{"formula": "GeO2", "sg": "P6422", "case": "on the lattice of TiO2", "xc": "rSCAN", "calculated band gap [eV]": 2.10, "lab value": "unstrained GeO2 (rutile, P42/mnm): band gap 4.68 eV (10 K, optical absorption)"}